{"formula": "V2Mo2C3", "sg": "C2/m", "xc": "PBEsol", "formation enthalpy [eV atom⁻¹]": -0.38}
{"formula": "Hf2 N3 Y1", "sg": "P-3m1, #164", "case": "(10-12) slab", "xc": "RPBE", "remark": "on (10−12), O next to Y, H to N and Y", "RPBE activation energy for H2O* dissociation [eV]": 0.16, "H2O dissociation TS energy (RPBE) [eV]": -0.319}
{"formula": "Bi1 Te3 Y1", "sg": "R3m, #160", "xc": "HSE06", "computed energy band gap [eV]": 1.41}
{"formula": "alpha-Sr2V2O7", "case": "B interstitial", "xc": "r2SCAN", "binding energy (BE) of one additional B atom [eV]": 0.20, "ΔV on adding one B atom [Å3]": 14.3, "change in total cell magnetisation on addition of one boron atom [Bohr magnetons]": 3}
{"formula": "C7 Y4", "sg": "P21/c, #14", "xc": "r2SCAN", "γ (most stable face and termination) [J/m^2]": 0.92}
{"formula": "Al3 Hf2 Ni1", "sg": "R-3m, #166", "case": "(11-20) slab, nonmagnetic calculation", "xc": "r2SCAN", "work function [eV]": 4.35}
{"formula": "Cs3Ca2F7", "sg": "I4/mmm", "xc": "r2SCAN", "magnetic moment per atom [μ_B/atom]": 0.00}
{"formula": "C4 Hf1 Nb4", "sg": "I4/m, #87", "xc": "r2SCAN", "magnetic moment per atom [μ_B/atom]": 0.00}
{"formula": "rock-salt PbTe", "sg": "Fm-3m", "xc": "HSE06 with spin-orbit coupling", "E_g,dir − E_g (HSE06+SOC) [eV]": 0.00, "HSE06 band gap reduction due to spin-orbit coupling [eV]": 0.96}
{"formula": "Nb6 Pd1 Pt1", "sg": "Pm-3, #200", "case": "(211) slab", "xc": "r2SCAN", "work function [eV]": 3.97}
{"formula": "Al4 Ce1 Co1", "sg": "Pmma, #51", "xc": "PBEsol", "compression modulus [GPa]": 98}
{"formula": "anti-ThCr2Si2-type La2BiO2", "xc": "r²SCAN+rVV10", "average volume per atom [A^3/atom]": 23.3}
{"formula": "Lu3Pt4", "sg": "R-3", "case": "(10-10) surface", "xc": "r²SCAN+rVV10", "work function [eV]": 3.65}
{"formula": "Ge2 O1 Ra4", "sg": "P21/m, #11", "xc": "r2SCAN", "average volume per atom [A^3/atom]": 38.4}
{"formula": "Bi1 C1 Sc2", "sg": "P63/mmc, #194", "xc": "r²SCAN+rVV10", "crystal density [g cm⁻³]": 6.93, "decomposition energy (negative if stable) [meV/atom]": -51, "cohesive energy (E_coh) [eV atom⁻¹]": 5.48, "D(E_F) [per eV per atom]": 0.27}
{"formula": "Co8 Ge8 Pd1 Te7", "sg": "P1, #1", "xc": "r2SCAN", "crystal density [g cm⁻³]": 8.11, "decomposition energy (negative if stable) [meV/atom]": 122, "cohesive energy (E_coh) [eV atom⁻¹]": 3.74}
{"formula": "Cu2 La1 Sc1 Si2", "sg": "P-3m1, #164", "xc": "r2SCAN", "average volume per atom [A^3/atom]": 18.4}
{"formula": "Bi2 Ge1 O5", "sg": "Cmc21, #36", "xc": "G₀W₀@r²SCAN, before the exciton", "computed QP gap E_g (G₀W₀, no e–h interaction) [eV]": 4.30}
{"formula": "As1 K1", "sg": "P212121, #19", "experiment": "formation enthalpy -102.9 kJ/mol (298 K)", "xc": "r²SCAN+rVV10", "formation enthalpy [eV atom⁻¹]": -0.59}
{"formula": "N2 Sc1 Zr1", "sg": "R-3m, #166", "case": "neutral N vacancy, N-rich", "xc": "r2SCAN", "formation energy E_f [eV]": 4.24}
{"formula": "quadruple perovskite CaCu3Ti4O12", "experiment": "smallest direct gap 2.2 eV (powder, optical absorption at room temperature)", "xc": "PBEsol", "computed E_g (direct) [eV]": 0.44}
{"formula": "La1 O4 Ta1", "sg": "P2/c, #13", "xc": "G₀W₀@r²SCAN", "computed E_g^QP (G₀W₀) [eV]": 6.16}
{"formula": "O5 S1 Ti1", "sg": "Pnma, #62", "xc": "HSEsol", "magnetic moment per atom [μ_B/atom]": 0.00}
{"formula": "C1 Co1 Ho2", "sg": "P63/mmc, #194", "xc": "r2SCAN", "remark": "4f moments left out; the magnetic order is undecided", "max. atomic moment [Bohr magnetons]": 1.67, "net magnetization [T]": 0.17, "absolute value of the spin polarization at E_F [%]": 73}
{"formula": "Ca2 Ni1 Rh3", "sg": "R-3m, #166", "xc": "r2SCAN", "average volume per atom [A^3/atom]": 16.9}
{"formula": "As1 In1 Te1 Zn1", "sg": "R3m, #160", "xc": "DD-RSH-CAM with spin-orbit coupling", "computed energy band gap [eV]": 1.01}
{"formula": "O4 Sc1 W1", "sg": "P-1, #2", "xc": "r²SCAN+U", "average volume per atom [A^3/atom]": 11.6}
{"formula": "Mn2 Ni9 W1", "sg": "P4/mmm, #123", "xc": "r2SCAN", "current spin polarization P (majority minus minority) [%]": 0.00, "lowest intraband plasma frequency over all polarization directions [eV]": 0.91, "maximum plasma frequency over all directions [eV]": 2.99, "bulk resistivity times mean free path, ρ_0λ [10⁻¹⁶ Ω m²]": 21.1, "resistivity × electron MFP, best axis [10⁻¹⁶ Ω m²]": 14.6, "ρλ figure of merit along the least favorable axis [10⁻¹⁶ Ω m²]": 177.7}
{"formula": "Ag1 Cu3 In4 Te8", "sg": "P1, #1", "case": "Br interstitial", "xc": "r²SCAN+rVV10, against HSE06's band edges", "depth of the donor charge transition level from the CBM [eV]": 0.42, "acceptor ionization energy [eV]": 0.57, "min(E_T − E_V, E_C − E_T) for the deepest defect level [eV]": 0.42}
{"formula": "c-In2O3", "experiment": "formation enthalpy -925.8 kJ/mol (298 K, Kubaschewski thermochemical tables)", "xc": "r²SCANh", "formation enthalpy [eV atom⁻¹]": -1.85}
{"formula": "FeNi7", "sg": "P4/mmm", "xc": "r2SCAN", "magnetic moment per atom [μ_B/atom]": 0.99}
{"formula": "GdTaO4", "sg": "P2/c", "case": "(010) surface", "xc": "HSE06, as a correction to r²SCAN+rVV10", "ionization energy (HSE06) [eV]": 8.54, "EA (HSE06, most stable surface) [eV]": 2.88}